PBE gives As2 Ga1 Sc1 (P3m1, trigonal) a volume of 27 Å³/atom.

PW91 gives Ag3 Sn1 (Pmmn, orthorhombic) a volume of 20 Å³/atom. In the lab, it shows a volume of 18.49 Å³/atom (diffraction).

PET-OMat-S (machine-learned potential) gives Cd4 S1 Se3 (Cm, monoclinic) a volume of 29 Å³/atom.

PBE+D3 gives Bi2 Cd1 S4 (I-42d, tetragonal) a volume of 26 Å³/atom.

SevenNet-0 (machine-learned potential) predicts that Hf1 O4 Zr1 (Pmmn, orthorhombic) has a volume of 12 Å³/atom.

PBE predicts that Ga3AlO6 (R3) has a volume of 10 Å³/atom.

PBEsol predicts that In3Ga3P3SbAs2 (Cm) has a volume of 25 Å³/atom.

MACE-MPA-0 (machine-learned potential) predicts that Cd1 Te2 Zn1 (R3m, rhombohedral) has a volume of 33 Å³/atom.